{"formula": "alpha-titanium", "xc": "WC", "electronic density of states near the Fermi level (within about 0.2 eV) [states/eV per atom]": 1.098}
{"formula": "YSc₂GaN₄", "sg": "No. 160", "case": "R3m order with 30% unlike pairs", "xc": "SevenNet-l3i5 (machine-learned potential)", "mean atomic volume [Å³ per atom]": 11.9}
{"formula": "CSi₃O₈", "sg": "No. 12", "xc": "PBE", "CBM effective mass [m0]": 2.01}
{"formula": "In₄O₄SeS", "sg": "No. 187", "case": "-0.5% biaxial strain in the (0001) plane", "xc": "r2SCAN", "lattice constant a [Å]": 3.652, "lattice constant c [Å]": 13.23, "ρ_calc [g cm⁻³]": 6.893, "mean NN distance [Å]": 2.312, "shortest In–neighbor distance in the first coordination shell [Å]": 2.184, "longest In–X distance (X = first-shell neighbor) [Å]": 2.289}
{"formula": "ordered Hf₀.₅Zr₀.₅Cl₂F₂", "sg": "No. 3", "xc": "SevenNet-l3i5+D3(BJ) (machine-learned potential)", "Voigt–Reuss–Hill shear modulus [GPa]": 4.90, "VRH-averaged elastic modulus E [GPa]": 12.55}
{"formula": "ErCo₉Si₄", "sg": "No. 140", "xc": "PBE", "formation energy from the elements [eV atom⁻¹]": -0.48}
{"formula": "MgAu2C2", "sg": "P-3m1", "xc": "revPBE", "formation energy from the elements [eV atom⁻¹]": 1.19}
{"formula": "vanadium disulfide", "case": "sheet", "xc": "SevenNet-l3i5 (machine-learned potential)", "formation energy from the elements [eV atom⁻¹]": -0.87}
{"formula": "NiCu₃", "sg": "No. 12", "case": "+0.75% biaxial strain in the (001) plane", "xc": "MACE-MPA-0 (machine-learned potential)", "mean atomic volume [Å³ per atom]": 11.8}
{"formula": "In₃P₂Sb", "sg": "No. 20", "xc": "r2SCAN", "remark": "doubtful: it includes the strain energy of another functional's geometry", "total-energy difference E − E(ordered I4̄m2) [meV/atom]": -10.38}
{"formula": "Al4HfZrC5", "sg": "R3m", "xc": "optB88-vdW", "electronic density of states near the Fermi level (within about 0.4 eV) [states/eV per atom]": 0.159}
{"formula": "1T-SnSe2", "sg": "P-3m1", "case": "+1% uniaxial strain along [1-100]", "xc": "PBE+D3(BJ)", "strain energy [meV/atom]": 0.699, "longitudinal stress in uniaxial tension (+) or compression (−) [GPa]": 0.865}
{"formula": "Ni₂Tc₂O₇", "sg": "No. 141", "xc": "PBE+U", "magnetic moment [μB per atom]": 0.00}
{"formula": "Li2Mn3GaO8", "sg": "R-3m", "xc": "r2SCAN", "electronic density of states near the Fermi level (within about 0.4 eV) [states/eV per atom]": 0.215, "spin polarization near the Fermi level [%]": -64.27, "highest spin magnetic moment among all atomic sites [μB]": 2.565}
{"formula": "ordered Cd₀.₅Hg₀.₅S", "sg": "No. 123", "xc": "PET-MAD-S 1.6 (machine-learned potential)", "remark": "without LO-TO splitting", "maximum zone-center phonon frequency (no LO-TO splitting) [1/cm]": 268}
{"formula": "eta-AuSn₄", "sg": "No. 68", "xc": "LAK", "electronic density of states near the Fermi level (within about 0.2 eV) [states/eV per atom]": 0.381}
{"formula": "PtPdS₄", "sg": "No. 14", "xc": "HSE06@PBE", "computed electronic band gap [eV]": 1.11}
{"formula": "ZrRuN₂", "sg": "No. 166", "case": "+2.4% shear strain between [0001] and [1-100]", "xc": "r2SCAN", "computed electronic band gap [eV]": 0.55}
{"formula": "CsNbSe₃", "sg": "No. 221", "xc": "AM05", "electronic density of states near the Fermi level (within about 0.2 eV) [states/eV per atom]": 0.477}
{"formula": "ordered Ga₀.₅In₀.₅N", "sg": "No. 166", "xc": "PET-OMat-S (machine-learned potential)", "formation energy from the elements [eV atom⁻¹]": 0.16}
{"formula": "TaSrSe₂", "sg": "No. 187", "xc": "PBEsol", "remark": "without LO-TO splitting", "maximum zone-center phonon frequency (no LO-TO splitting) [1/cm]": 258}
{"formula": "D0a TaNi₃", "xc": "LDA", "mean atomic volume [Å³ per atom]": 11.5, "measured": "volume 12.22 Å³/atom (diffraction)"}
{"formula": "Hf₂Nb₂CN₃", "sg": "No. 166", "xc": "r2SCAN", "formation energy from the elements [eV atom⁻¹]": -1.40}
{"formula": "CsOs₂O₆", "sg": "No. 227", "case": "-3% biaxial strain in the (001) plane", "xc": "PBE", "electronic density of states near the Fermi level (within about 0.4 eV) [states/eV per atom]": 0.601, "strain energy [meV/atom]": 22.84, "average in-plane stress (tensile positive) [GPa]": -8.490}
{"formula": "Sr2CaZr3O9", "sg": "P4/mmm", "case": "at 4.5 GPa", "xc": "LAK", "computed electronic band gap [eV]": 4.11}
{"formula": "OsAl₂", "sg": "No. 139", "case": "-1.6% biaxial strain in the (001) plane", "xc": "PBE", "strain energy [meV/atom]": 8.636, "average in-plane stress (tensile positive) [GPa]": -6.238}
{"formula": "CdMnSSe", "sg": "No. 160", "xc": "AM05", "magnetic moment [μB per atom]": 0.00}
{"formula": "BaYbPBr", "sg": "No. 160", "xc": "PBE", "mean atomic volume [Å³ per atom]": 32.1}
{"formula": "Ga3PAs2", "sg": "P3m1", "xc": "PBE", "mean atomic volume [Å³ per atom]": 22.7}
{"formula": "Rb8SnGeS8", "sg": "F-43m", "case": "+1% uniaxial strain along [001]", "xc": "MACE-MPA-0 (machine-learned potential)", "mean atomic volume [Å³ per atom]": 34.1}
{"formula": "ordered Hf₀.₇₅Ti₀.₂₅Te₂", "sg": "No. 10", "case": "+1.5% biaxial strain in the (001) plane", "xc": "PBE", "electronic density of states near the Fermi level (within about 0.4 eV) [states/eV per atom]": 0.319}
{"formula": "SbVSe4", "case": "sheet", "xc": "RPBE", "remark": "doubtful: it includes the strain energy of another functional's geometry", "formation energy from the elements [eV atom⁻¹]": -0.36}